DFT results

Compound & Space group & System & measured & Method & Remark & Result \\
\hline
Ga3AlAs4 & I-42m & +1.5% biaxial strain in the (100) plane & - & r2SCAN & - & average volume per atom 23 Å3/atom \\
In$_{3}$O$_{6}$Sc & No. 146 & +2% strain along the [11$\bar{2}$0] axis, no transverse cell relaxation & - & LDA & - & electron band mass 0.27 m_0 \\
γ-AsLi$_{3}$O$_{4}$ & - & (001) in-plane biaxial strain of +1.5% & - & PBE & doubtful: the differences between the cells may be largely numerical noise or rounding & electron band mass 0.62 m_0 \\
TaNbAsP & Imm2 & +0.8% uniaxial strain along [010] & - & r2SCAN & - & a 3.355 angstrom; lattice parameter b 3.442 angstrom; unit cell dimension c 11.55 angstrom; calculated density 9.453 g/cm3; average nearest-neighbor distance 2.557 angstrom; smallest first-neighbour distance of tantalum 2.566 angstrom \\
KLiTa2O6 & R32 & at 8 GPa & - & PBEsol & - & average volume per atom 11 Å3/atom \\
Al$_{2}$As$_{3}$Ga$_{2}$P & No. 8 & uniaxial strain ∥ [100]: +1% & - & MACE-MPA-0 (machine-learned potential) & - & average volume per atom 23 Å3/atom \\
O$_{3}$SiZn & No. 12 & uniaxial strain ∥ [010]: +1% & - & PET-MAD-S 1.6+D3(BJ) (machine-learned potential) & - & E$_{strain}$ 0.892 meV atom⁻¹; stress along the uniaxial loading direction (positive for tension) 3.048 GPa \\
AgAl & No. 166 & uniaxial strain ∥ [1$\bar{1}$00]: -3% & - & MACE-MPA-0 (machine-learned potential) & - & E$_{strain}$ 2.880 meV atom⁻¹; stress along the uniaxial loading direction (positive for tension) -1.901 GPa \\
cubic O$_{3}$SrTi & No. 221 & uniaxial strain ∥ [111]: -0.8% & unstrained O3SrTi (Pm-3m): volume = 11.91 Å³/atom (diffraction) & PBEsol & - & average volume per atom 12 Å3/atom \\
Hg2SSe & P3m1 & - & - & Stillinger-Weber (force field) & - & elastic stiffness c44 19.13 GPa \\
ordered Ga$_{0.125}$Al$_{0.875}$N & No. 8 & - & - & MACE-MPA-0 (machine-learned potential) & - & average volume per atom 11 Å3/atom \\
GdO$_{3}$Sc & No. 25 & - & - & PBE & - & calculated electronic band gap 1.5 eV \\
ordered Zn$_{0.5}$Cd$_{0.5}$Te & No. 115 & (001) in-plane biaxial strain of +3.6%, no out-of-plane cell relaxation & - & PBEsol+D3(BJ)+U & - & calculated electronic band gap 0.9 eV \\
1T-SSeSn & - & - & - & PBE0 & - & calculated lowest direct band-gap energy E$_{dir}$ 2.563 eV \\
α-quartz O$_{2}$Si & - & - & O2Si (P42/mnm): optical gap = 8.75 eV (single crystal, 290 K, optical absorption threshold) & rSCAN & - & calculated lowest direct band-gap energy E$_{dir}$ 6.761 eV \\
CaF$_{6}$Sr$_{2}$ & No. 71 & external pressure of 15 GPa & - & SevenNet-l3i5 (machine-learned potential) & - & average volume per atom 14 Å3/atom \\
Cl$_{3}$CsHg & No. 221 & lattice fixed to that of CsPbCl$_{3}$ & - & PBE & - & average nearest-neighbor distance 3.106 angstrom; mean bond length between the Hg site and its 6 nearest neighbours 2.868 angstrom \\
Ag & No. 12 & - & Ag (Fm-3m): volume = 17.06 Å³/atom (diffraction) & PBE & - & average volume per atom 18 Å3/atom \\
As$_{2}$Hf$_{3}$S$_{3}$ & No. 189 & - & - & PET-OMAD-S (machine-learned potential) & - & average volume per atom 20 Å3/atom \\
CoPdPtZn & No. 25 & (100) in-plane biaxial strain of +2%, no out-of-plane cell relaxation & - & SevenNet-l3i5 (machine-learned potential) & - & E$_{strain}$ 9.994 meV atom⁻¹; direction-averaged in-plane stress σ$_{ip}$ (positive for tension) 5.362 GPa \\
C$_{2}$SiTi & No. 186 & (0001) in-plane biaxial strain of -1% & - & PET-OMAD-S (machine-learned potential) & - & E$_{strain}$ 2.415 meV atom⁻¹; direction-averaged in-plane stress σ$_{ip}$ (positive for tension) -3.434 GPa \\
orthorhombic PdSe$_{2}$ & - & - & density = 6.77 g/cm³ (distorted pyrite-type orthorhombic), a = 5.72, b = 5.8, c = 7.67 Å (diffraction, on the paper's own axes) & rVV10 & - & calculated density 6.904 g/cm3; average nearest-neighbor distance 2.523 angstrom; a 6.284 angstrom; lattice parameter b 6.352 angstrom; unit cell dimension c 6.372 angstrom; mean bond length between the Se site and its 3 nearest neighbours 2.587 angstrom \\
HfO$_{6}$PbSr$_{2}$ & No. 83 & - & - & r²SCANh & - & calculated electronic band gap 2.4 eV \\
PbSiGe2 & P3m1 & -1.5% biaxial strain in the (0001) plane & - & PBE & - & ε$_{zz}$ (z normal to the (0001) plane) 0.871 % \\